Measurements on SnSrO3 (Pnma) find a volume of 13.13 Å³/atom (diffraction). According to SevenNet-l3i5 (machine-learned potential), tetragonal SnSrO3 [I4/mcm, #140] has a volume of 13.8 Å³/atom.

At the PBE level, tetragonal TiZrN2 [P4/mmm, #123] (uniaxial strain ∥ [001]: -1%) shows a calculated band gap of 0.00 eV.

When unstrained PbS (rocksalt, Fm-3m) is measured, the smallest direct gap is 0.41 eV (300 K, direct). According to GW (G0W0@PBE), B1 PbS (+1.5% biaxial (001) strain at constant perpendicular cell length) has a calculated smallest direct gap of 0.902 eV.

According to PBEsol, cubic GaNi2Ru [Fm-3m, #225] has a density of states within about 0.2 eV of the Fermi level of 1.475 states/eV per atom, a mean Fermi velocity of 1.534 10⁵ m/s, a spin polarisation near the Fermi level of -43.73 % and a largest spin moment on one atom of 0.676 μB.

At the PBE+D3(BJ) level, hexagonal MoWN2Br2 [P-6m2, #187] shows a formation energy of 0.23 eV/atom.

At the PBEsol level, Cd5SeTe4 [R3m] (-0.8% biaxial strain in the (0001) plane) shows a lattice constant a of 4.501 Å, a lattice constant c of 55.87 Å, a density of 5.851 g/cm³, a mean distance to the nearest neighbour of 2.749 Å, a shortest distance from Te to its first shell of neighbours of 2.786 Å and a longest distance from Te to its first shell of neighbours of 2.814 Å.

At the r2SCAN level, orthorhombic Pb8STe7 [Pmmm, #47] shows a calculated band gap of 0.69 eV.

When K2SiF6 (Fm-3m) is measured, the optical gap is 9.6 eV (powder, 7.3 K, exciton peak in synchrotron VUV luminescence excitation spectrum). According to GW (G0W0@PBE), cubic K2SiF6 [Fm-3m] has a calculated band gap of 11.81 eV.

At the PBEsol level, orthorhombic PbCsBr3 [Amm2, #38] (uniaxial strain ∥ [010]: +2.4%) shows a calculated band gap of 1.74 eV.

According to HSE06@PBE, tetragonal SiS2 [I-42d, #122] has a calculated band gap of 4.32 eV.

According to r2SCAN, ScGa2In3N6 [C2/m] (+3% uniaxial strain along [001]) has a lattice constant a of 5.533 Å, a lattice constant b of 9.462 Å, a lattice constant c of 5.683 Å, a density of 7.311 g/cm³, a mean distance to the nearest neighbour of 2.193 Å and a shortest distance from Ga to its first shell of neighbours of 2.155 Å.

At the PBE+D3(BJ) level, α-Mg shows a density of states within about 0.2 eV of the Fermi level of 0.330 states/eV per atom and a mean Fermi velocity of 10.65 10⁵ m/s.

At the PBEsol level, Pb5C3Ge2 [P3m1] (at 4.5 GPa) shows a density of states within about 0.2 eV of the Fermi level of 0.270 states/eV per atom.

At the LDA (VWN) level, VN [P4/nmm] (at 8 GPa) shows a density of states at the Fermi level of 0.764 states/eV per atom and a mean Fermi velocity of 4.561 10⁵ m/s.

Experimentally, GaN (P63mc) at ambient pressure has a density of 6.15 g/cm³ (298 K). According to rev-vdW-DF2, GaN [P63/mmc] (at 1.5 GPa) has a lattice constant a of 3.196 Å, a density of 4.677 g/cm³ and a mean distance to the nearest neighbour of 1.845 Å.

As measured, unstrained CdSe (P63mc) has a volume of 28.05 Å³/atom (diffraction). According to SevenNet-0+D3(BJ) (machine-learned potential), hexagonal CdSe (+0.75% (0001) biaxial strain) has a volume of 29.0 Å³/atom.